Computed values

hexagonal boron nitride, (0001) plane strained biaxially by -1.5%
functional: HSE06@PBE
calculated smallest direct gap: 4.987 eV
experimental value: BN (hexagonal (layered), P63/mmc): smallest direct gap 6.42 eV (film, 300 K, photocurrent excitation spectroscopy)

wurtzite aluminum phosphide (P63mc)
functional: PET-OMat-S (machine-learned potential)
bulk modulus: 83 GPa
experimental value: AlP (F-43m): bulk modulus 95 GPa

ZrPtSe4 (P-3m1), -1% strain applied along the [11-20] axis
functional: PBE+D3(BJ)
mean transverse strain: 0.269 %

Ti5Nb (Pmm2)
functional: GGA-PBEsol
lattice constant a: 2.777 Å
lattice constant b: 4.560 Å
lattice constant c: 7.905 Å
density: 5.512 g/cm³
mean distance to the nearest neighbour: 2.678 Å
shortest distance from Ti to its first shell of neighbours: 2.616 Å